Calculated properties

formula, symmetry, case, theory, remark, result, expt.
GeSe2, Ibam, -, B3LYP, -, calculated band gap 1.82 eV, GeSe2 (amorphous): optical gap = 2.1 eV (298 K)
PdNiGe2, Pmn21, "(100) surface, 7.1 Å film", PBE, -, density of states within about 0.4 eV of the Fermi level 0.505 states/eV per atom, -
H2NiO2, P-3m1, -, LDA, "doubtful: the moment doesn't fit the electron count, so bands are partly filled on this k-mesh", largest spin moment on one atom 1.530 μB, "ordered moment = 2 μB (beta, brucite type, powder, for Ni, neutron diffraction)"
AuAg(11-20) surface, P-6m2, 10.2 Å film, SevenNet-0 (machine-learned potential), -, surface energy 0.84 J/m2, -
rock-salt CsCl, Fm-3m, -, PW91, -, volume 43.9 Å³/atom, volume = 43.24 Å³/atom (diffraction)
fluorite-type Al2Cu, Fm-3m, "(111) surface, 9.9 Å film", LDA, doubtful: it includes the strain energy of another functional's geometry, surface energy 1.44 J/m2, -
Cd6Zn4S6Te3Se, P1, -, Stillinger-Weber (force field), -, bulk modulus 66 GPa, -
GaAlN2(11-20) surface, R-3m, 8.9 Å film, PBE, -, ionization potential 4.72 eV, -